Computed values

crystal; symmetry; case; theory; volume [Å³/atom]; expt.
rhombohedral ordered Ga₀.₆Al₀.₄P₀.₂As₀.₈; R3m; under uniaxial strain of -1% in the [0001] direction; GGA-PBE; 22.9; -
Mn4HgPb; P-6m2; -; SevenNet-0 (machine-learned potential); 18.1; -
orthorhombic Sn₂InNbO₆; Amm2; -; GGA-PBE; 15.2; -
tetragonal CoNiSi₂; P4/mmm; -; PET-OMat-S (machine-learned potential); 10.9; -
Pb2HfSnO6; P4mm; at 10 GPa; SevenNet-0 (machine-learned potential); 13.5; -
tetragonal SiS₂; -; -; GGA-PBEsol; 21.7; volume 21.34 Å³/atom (diffraction)
monoclinic FeCo₂Pt; P2/m; -; SevenNet-l3i5 (machine-learned potential); 12.6; -
trigonal ordered Cd₀.₅Zn₀.₅Te; P3m1; -; Stillinger-Weber (force field); 31.0; -
zinc-blende CdTe; F-43m; -; PET-OMat-S+D3(BJ) (machine-learned potential); 34.7; volume 34.01 Å³/atom (diffraction)
FeB-type YPt; -; -; MACE-MPA-0 (machine-learned potential); 22.5; -
Sn2GeGa5; P3m1; -; PET-MAD-S 1.6 (machine-learned potential); 23.9; -
tetragonal Sr₂Sn₂O₅Te; I422; 2 GPa; GGA-PBEsol; 16.2; -